| Compound | Space group | System | observed | Method | Remark | Result |
|---|---|---|---|---|---|---|
| Ba2SrPbPt2O6 | No. 8 | -1.6% isotropic strain within the (010) plane | - | HSE06 hybrid DFT | - | strain energy 5.116 meV/atom; mean in-plane normal stress in the tension-positive convention -3.257 GPa |
| Ca4BiTeSBr | No. 119 | - | - | DFT (PBEsol) | doubtful | CBM effective mass 0.37 m_0 |
| brownmillerite dicalcium aluminate | - | - | - | PET-OMat-S (machine-learned potential) | - | volume 11.6 Å³ per atom |
| RuNiCuAl3 | No. 99 | - | - | HSE06 hybrid DFT | without LO-TO splitting | highest optical phonon frequency at Γ 389 1/cm |
| LiNbO3-type lithium tantalate | - | under 15 GPa | LiTaO3 (R3c) at ambient pressure: thermal conductivity = 4.2 W/(m K) (single crystal); LiTaO3 (trigonal, R3c) at ambient pressure: thermal conductivity = 4.4 W/(m K) | PET-OMat-S (machine-learned potential) | - | average lattice thermal conductivity at 300 K 11.63 W/(m·K); phonon thermal conductivity κ_ph in the plane normal to c at 300 K 10.13 W/(m·K); lattice thermal conductivity κ_L along c at 300 K 14.62 W/(m·K); isotopically pure lattice thermal conductivity κ_pure at 300 K, averaged over x, y and z 11.66 W/(m·K) |
| PtPd2Li | No. 123 | - | - | DFT (PBEsol) | - | wavenumber of the lowest-lying optical phonon at the Brillouin zone centre (negative if imaginary) 131.4 1/cm; ρ_ab (phonon-limited, 300 K) 11.78 micro-ohm cm; c-axis resistivity due to electron-phonon scattering at 300 K 8.887 micro-ohm cm; dimensionless electron–phonon coupling λ_el-ph 0.335; mean free path of electrons at 300 K 10.49 nm |
| La2AsTe | No. 166 | -0.5% isotropic strain within the (11-20) plane | - | r2SCAN+SOC | - | volume 31.7 Å³ per atom |
| Li2BaTiO4 | No. 121 | - | - | r2SCAN meta-GGA | - | hole effective mass (harmonic mean over directions) 1.351 m_0 |
| zinc-blende beryllium sulfide | - | - | - | r2SCAN+D3(BJ) | - | volume 14.3 Å³ per atom |
| Sr6STeSe4 | No. 12 | same cell size and shape as Ba6STeSe4 | - | AM05 | - | calculated band gap E_g 2.15 eV |
| half-Heusler ScAuPb | - | - | - | r2SCAN meta-GGA | - | a 6.583 Å; density 10.46 g/cm³; average distance from each atom to its closest neighbor 2.851 Å |
| Na2SrSnBr6 | R3 | - | - | DFT (PBEsol) | - | formation energy per atom -1.61 eV atom⁻¹ |
| Sn2Ge2SSe3 | No. 160 | - | - | r2SCAN meta-GGA | without LO-TO splitting | highest optical phonon frequency at Γ 241 1/cm |
| Cd4AsPAt2 | No. 82 | - | - | r2SCAN-L | - | volume 34.5 Å³ per atom |
| Ta2W2Re | No. 107 | - | - | optB88-vdW | doubtful: it includes the strain energy of another functional's geometry | formation energy per atom -0.19 eV atom⁻¹ |
| MnFe2In | No. 225 | - | - | PBEsol+DMFT | - | long-time d-shell moment in the paramagnet (maximum over sites) 2.902 Bohr magnetons; maximum equal-time d-shell moment 3.212 Bohr magnetons |
| Mg2ZnCdPt2O8 | No. 44 | uniaxial strain ∥ [010]: +1%, transverse dimensions constant | - | r2SCAN meta-GGA | - | average distance from each atom to its closest neighbor 2.017 Å; smallest first-neighbour distance of magnesium 2.032 Å; distance from Mg to its farthest first-shell neighbor 2.146 Å |
| K2NiF4-type Rb2ZnF4 | I4/mmm | - | - | r2SCAN+D3(BJ) | - | calculated minimum direct band gap 6.359 eV |
| MgO | P42/mnm | -1.5% uniaxial strain along [110] | unstrained MgO (rock salt, Fm-3m): band gap = 7.83 eV | r2SCAN meta-GGA | - | calculated minimum direct band gap 4.188 eV |
| NaPtO6I | No. 149 | - | - | r2SCAN meta-GGA | - | CBM effective mass 1.67 m_0 |
| GaZn5 | No. 187 | - | - | r2SCAN+SOC | - | electronic DOS in a window of about ±0.2 eV centered on the Fermi energy 0.201 states/eV per atom |
| Ca2AgO6I | No. 146 | uniaxial strain ∥ [1-100]: +4.5%, transverse dimensions constant | - | r2SCAN meta-GGA | - | stress along the uniaxial loading direction (positive for tension) 6.678 GPa |
| AuIn2SbTe2 | No. 119 | - | - | PET-OMAD-S (machine-learned potential) | without LO-TO splitting | highest optical phonon frequency at Γ 176 1/cm |
| Ga2S2Te | No. 9 | uniaxial strain ∥ [100]: +3%, transverse dimensions constant | - | r2SCAN meta-GGA | without LO-TO splitting | highest optical phonon frequency at Γ 384 1/cm |